Computed values

cubic ordered Mg₀.₇₅Cd₀.₂₅ (space group No. 221), +1.6% uniaxial strain along [001]
functional: GGA-PBEsol
cell volume per atom: 21.4 Å^3/atom

WSe3 (space group P4/ncc), -0.5% biaxial strain in the (001) plane
functional: GFN1-xTB (tight binding)
remark: doubtful: it relaxed to a cell whose proportions differ from the given one's by over 8%
cell volume per atom: 26.1 Å^3/atom

tetragonal ordered Ga₀.₅In₀.₅N (space group No. 123)
functional: GGA-PBE
cell volume per atom: 11.6 Å^3/atom

cubic ZrO₂, at 10 GPa
functional: GGA-PBEsol
cell volume per atom: 10.4 Å^3/atom
lab value: ZrO2 (Fm-3m) at ambient pressure: volume = 10.99 Å³/atom (diffraction)

cubic SrFeRu₂O₆ (space group No. 225)
functional: PET-OMat-S (machine-learned potential)
cell volume per atom: 12.1 Å^3/atom

monoclinic Ta₂Nb₅C₇ (space group No. 12), C2/m order with 48% unlike pairs
functional: GGA-PBEsol
cell volume per atom: 11.0 Å^3/atom

hexagonal Li₂SrFe₂ (space group No. 194)
functional: GGA-PBE
cell volume per atom: 19.2 Å^3/atom

orthorhombic CaCuOS (space group No. 47), at 10 GPa
functional: GGA-PBEsol
cell volume per atom: 14.5 Å^3/atom